Computed values

## Tl2HgS4 (P-42m)
r2SCAN+rVV10 results
shear modulus: 15 GPa
elastic modulus (E): 39 GPa

## WZ indium monophosphide
HSE06 results
calculated bandgap energy: 1.5 eV
expt.: InP (P63mc): band gap = 1.42 eV (nanostructure, 300 K, photoluminescence)